* tetragonal spinel lithium zinc niobate: r2SCAN0 electronic permittivity 3.77
* body-centered cubic molybdenum: B3LYP isotropic shear modulus 118 GPa, isotropic Young's modulus 309 GPa, isotropic Poisson's ratio 0.306, elastic constant C11 481 GPa, elastic constant C12 157 GPa, elastic constant C13 157 GPa; vs experiment: shear modulus = 116 GPa (bcc), Young's modulus = 343 GPa (298 K, wire), Poisson's ratio = 0.307, C11 = 462 GPa (single crystal, 300 K), C12 = 176 GPa (bcc, single crystal, 298 K)
* YAG (Y3Al5O12) [Ia-3d]: PBEsol lattice constant a 11.996 Å; vs experiment: a = 12 Å (cubic)
* C14 Laves phase TaFe$_2$: rev-vdW-DF2 formation energy -0.24 eV/atom; vs experiment: formation enthalpy = -13.8 kcal/mol, or -0.199 eV/atom (298 K)